ordered InSe0.5S0.5 [P-6m2], biaxially strained by +3% in the (0001) plane, cell otherwise fixed | r²SCAN+D4 | calculated smallest direct gap 0.514 eV
SnPbZr2O6 [Pmm2] | MACE-MPA-0 (machine-learned potential) | lowest optical phonon at the zone centre (negative if imaginary) -79.68 cm⁻¹
Al6P2AsSb3 [Pmm2] | PET-OMAD-S (machine-learned potential) | formation energy -0.27 eV per atom
SnO2, sheet, +1% uniaxial strain in its plane, at right angles to a shortest lattice vector | DFT-PBEsol | energy relative to the unstrained cell 1.045 meV/atom | uniaxial stress, positive in tension 1.230 N/m
TlCuTiN2 [P-4m2] | DFT (LDA) | formation energy -0.45 eV per atom
YAu2Cd [Fm-3m], at the lattice parameters of YAu2In | AM05 | density of states within about 0.2 eV of the Fermi level 0.530 states/eV per atom | mean Fermi velocity 7.246 10⁵ m/s
Fe2Co2Pd3Ni [P2/m], (001) biaxial strain, ε = +0.8% | PET-OMat-S (machine-learned potential) | energy relative to the unstrained cell 1.732 meV/atom | mean in-plane stress, positive in tension 2.643 GPa
cubic BaZrO3 [Pm-3m], +1.2% biaxial strain in the (110) plane | DFT-PBE (remark: without LO-TO splitting) | highest zone-center phonon 464 cm⁻¹; vs measured: unstrained BaZrO3 (cubic perovskite, Pm-3m): highest zone-centre phonon 516 cm⁻¹ (single crystal, infrared reflectivity with Kramers-Kronig analysis)
Mg2CdSn5Se8 [Pm] | rev-vdW-DF2 | lattice constant a 9.981 Å | lattice constant b 4.136 Å | lattice constant c 11.29 Å | density 5.196 g/cm³ | mean distance to the nearest neighbour 2.697 Å | β of the conventional cell 108.1 °
diopside (CaMgSi2O6) [C2/c] | DFT-PBEsol | static dielectric constant 8.6; vs measured: static permittivity 8.3 (monoclinic C2/c, ceramic, at 8-12 GHz, corrected for porosity)
ordered Hf0.2Zr0.4Ti0.4N [R-3m] | SevenNet-l3i5 (machine-learned potential) | volume 11.2 Å³ per atom
ordered Hf0.75Ti0.25N [Pmm2], uniaxial strain ∥ [001]: -1.5% | DFT-PBE (remark: doubtful) | density of states within about 0.2 eV of the Fermi level 0.297 states/eV per atom